PBEsol predicts that monoclinic MgZn₂O₃ in C2, No. 5 has a V/N of 11.8 Å3/atom.
MEAM (force field) predicts that Li in Fm-3m (+2% biaxial strain in the (111) plane) has a V/N of 21.9 Å3/atom. Experiment gives unstrained Li (Fm-3m) a volume of 21.35 Å³/atom (diffraction).
MACE-MPA-0 (machine-learned potential) predicts that Fe2CoNi2 in R-3m (-1.5% biaxial strain in the (0001) plane) has a V/N of 11.2 Å3/atom.
PET-OMAD-S+D3(BJ) (machine-learned potential) predicts that hexagonal ordered InSe₀.₇₅S₀.₂₅ in P-6m2, No. 187 has a V/N of 26.8 Å3/atom.
PET-MAD-S 1.6 (machine-learned potential) gives orthorhombic Nb₃V₂CN₄ in Amm2, No. 38 (biaxially strained by +1.5% in the (010) plane) a V/N of 10.4 Å3/atom.
MACE-MPA-0 (machine-learned potential) gives CaMn2PAs in P3m1 a V/N of 18.0 Å3/atom.
PBE predicts that trigonal Hg₃S₂Se in P3m1, No. 156 (at a pressure of 6 GPa) has a V/N of 25.5 Å3/atom.
r²SCAN predicts that Cu3SbS4 in I-43m has a V/N of 18.0 Å3/atom. Experimentally, Cu3SbS4 (I-42m) has a volume of 19.55 Å³/atom (diffraction).
PBE gives monoclinic Ba₂Sb₂O₅ in P2₁/c, No. 14 a V/N of 18.5 Å3/atom.
PET-OMAD-S (machine-learned potential) gives tetragonal PbSrNb₂O₆ in P4/mmm, No. 123 a V/N of 13.1 Å3/atom.
PBEsol gives monoclinic HfZrW₂N₄O₄ in Cm, No. 8 a V/N of 13.8 Å3/atom.
PBE predicts that orthorhombic W₂CoNi in Pmmm, No. 47 has a V/N of 13.3 Å3/atom.
PBE gives orthorhombic Mo₂Mn₂Ni₄P₃ in Pmmn, No. 59 a V/N of 12.0 Å3/atom.
r²SCAN predicts that GeZrO4 in R-3m has a V/N of 10.1 Å3/atom. Experimentally, GeZrO4 (I41/a) has a volume of 10.41 Å³/atom (diffraction).
PET-OMat-S (machine-learned potential) gives YGa4N5 in R-3m a V/N of 10.8 Å3/atom.
PBE predicts that C14 Laves phase TiFe₂ (+1.2% [0001] uniaxial strain) (remark: doubtful) has a V/N of 12.8 Å3/atom. In experiments on unstrained TiFe2 (P63/mmc), the volume is 13.00 Å³/atom (diffraction).